When ordered Sr0.5Ca0.5MgCu2 (P4/mmm) (1 + 1 superlattice) is calculated with r2SCAN, the cell volume per atom is 19.7 Å3/atom.
When ordered Zn0.5Cd0.5S0.5Se0.25Te0.25 (C2) (1 + 1 superlattice) is calculated with HSE06, the energy at which optical absorption first reaches 10 per micrometre is 3.546 eV, the optical reflectivity at a wavelength of 589 nm is 20.16 %, the n at 589 nm is 2.629, the Im(ñ) at 589 nm is 0.030, the n at 193 nm is 2.510 and the Im(ñ) at 193 nm is 1.759.
When PdPtNi2Ge2 (P4mm) (1 + 1 superlattice) is calculated with PET-OMat-S (machine-learned potential), the θD from the mean sound velocity is 266.9 K.
When ordered Cs0.5Rb0.5MgSb (P4mm) is calculated with PBEsol, the incompressibility is 20 GPa.
When IrSiP (Pmn21) is calculated with r2SCAN, the Hill shear modulus is 139.7 GPa, the Young's modulus (Voigt–Reuss–Hill average) is 340.9 GPa, the Poisson's ratio (Hill) is 0.220, the longitudinal wave velocity of the polycrystalline aggregate is 6.526 km/s, the polycrystalline transverse sound velocity is 3.908 km/s and the θD from the mean sound velocity is 519.6 K.
We ran r2SCAN on ordered Ba0.5Ca0.5HgGe (P-3m1) (1 + 1 superlattice) and found that its formation energy from the elements is -0.58 eV atom⁻¹.
We ran r2SCAN on Zr6Si2BC (Amm2) (2 + 2 superlattice) and found that its formation energy from the elements is -0.80 eV atom⁻¹.
We ran r2SCAN+D3(BJ) on an atomically thin sheet of Ta2CSeTe (two layers, parallel, Te over C) and found that its unit-cell edge length a is 3.367 Å, its average nearest-neighbor distance is 2.431 Å, its out-of-plane distance between the outermost atoms is 15.50 Å and its spacing d between monolayer centers in the bilayer is 9.464 Å.
When AuAl (P21/m) is calculated with PBEsol, the formation energy from the elements is -0.43 eV atom⁻¹. Experiment gives AuAl (phase not stated) a formation enthalpy of -18.5 kcal/mol (298 K).
When NpAl2 (P6/mmm) is calculated with PBEsol, the cell volume per atom is 18.1 Å3/atom.
We ran PBEsol on 2H-ScCuO2 (P63/mmc) and found that its cell volume per atom is 12.6 Å3/atom. When it is measured, the volume is 12.79 Å³/atom (250 K, diffraction).
When TaCr2 (Fd-3m) is calculated with r2SCAN, the formation energy from the elements is 0.07 eV atom⁻¹. When it is measured, the formation enthalpy is -27 kJ/mol (cubic, 298 K).